Computed values

SevenNet-l3i5 (machine-learned potential) run on MgBeMn₂Te₄ in Cm, +4.5% axial strain in the [010] direction finished: volume = 30.8 Å³ per atom
r2SCAN+D3(BJ) run on C₃₂H₃₄N₂O₂Se₂ in P1̄ finished: volume = 9.0 Å³ per atom
r2SCAN meta-GGA run on SrLa2HfO6 in R-3 finished: volume = 15.8 Å³ per atom
r2SCAN meta-GGA run on Sr2CrReO6 in Fm-3m (remark: doubtful) finished: volume = 12.0 Å³ per atom
DFT (PBEsol) run on Rb₂ReF₆ in P3̄m1 finished: volume = 16.5 Å³ per atom
rev-vdW-DF2 run on MoReIrGe in F4̄3m finished: volume = 15.0 Å³ per atom
DFT (PBEsol) run on Rb₂LiNiF₆ in Fm3̄m, alternating spin-up and spin-down (111) planes finished: volume = 13.2 Å³ per atom
r2SCAN meta-GGA run on KNaLiAg₃P₂ in R3m finished: volume = 22.2 Å³ per atom
r2SCAN meta-GGA run on tetragonal Mo₅Si₃ in I4/mcm finished: volume = 14.2 Å³ per atom [experiment: volume 14.17 Å³/atom (diffraction)]
r2SCAN meta-GGA run on Li2MnZrSe4 in P2/m, no spin finished: volume = 18.8 Å³ per atom
DFT (PBEsol) run on RuIr in P3̄m1, -2% isotropic strain within the (0001) plane finished: volume = 13.4 Å³ per atom
GAM run on Fe₄Pt₃Ni in Pmmm finished: volume = 13.7 Å³ per atom
PET-OMat-S (machine-learned potential) run on ordered PbSnS₀.₅Te₁.₅ in P4mm finished: volume = 33.0 Å³ per atom
HSE06 hybrid DFT run on Y₅HfN₆ in C2/m finished: volume = 13.9 Å³ per atom
r2SCAN meta-GGA run on Mg3Al2P4 in C2/c, at 1.5 GPa finished: volume = 19.3 Å³ per atom
HSE06+D3 run on LaSiTe₃ in P3̄1m finished: volume = 37.3 Å³ per atom